DFT results

Sr2AlTaO6 [P4/mmm] was studied in SevenNet-0 (machine-learned potential), where its E_f equals -3.06 eV atom⁻¹.

Ba3RuTi2O9 [P4/mmm] was studied in SevenNet-0 (machine-learned potential), where its E_f equals -2.68 eV atom⁻¹.

Mg2CdZnSe4 [P4mm] was studied in MACE-MPA-0 (machine-learned potential), where its E_f equals -0.83 eV atom⁻¹.

rhombohedral KNbO3 (relaxed from R3m) was studied in vdW-DF-C09 (remark: doubtful: it includes the strain energy of another functional's geometry), where its E_f equals -2.85 eV atom⁻¹. As measured, KNbO3 (orthorhombic perovskite, Amm2) has a formation enthalpy of -1336 kJ/mol (powder, 298 K, oxide melt solution calorimetry with thermochemical cycle).

orthorhombic PVO4 [Cmcm] (moments aligned ferromagnetically) was studied in DFT-PBE (remark: doubtful: it includes the strain energy of another functional's geometry), where its E_f equals -2.21 eV atom⁻¹.

Within PBE+D3(BJ), ZrPtSe4 [P2/m] is found to have an E_f of -0.76 eV atom⁻¹.

Within DFT-PBE, CdZn3O4 [P3m1] is found to have an E_f of -1.30 eV atom⁻¹.

Within PBE+U, Cs3MnCu2F9 [P4/mmm] is found to have an E_f of -2.52 eV atom⁻¹.

Within PET-OMat-S (machine-learned potential), a sheet of NiZnPCl is found to have an E_f of -0.14 eV atom⁻¹.

Within vdW-DF-C09, Ag9Au5 [P3m1] is found to have an E_f of -0.02 eV atom⁻¹.

Within PET-OMat-S (machine-learned potential), Ni3NCl3 [Pm-3m] is found to have an E_f of 0.06 eV atom⁻¹.

SnGe3O8 [C2/m] was studied in DFT-PBEsol (remark: doubtful: it includes the strain energy of another functional's geometry), where its E_f equals -1.70 eV atom⁻¹.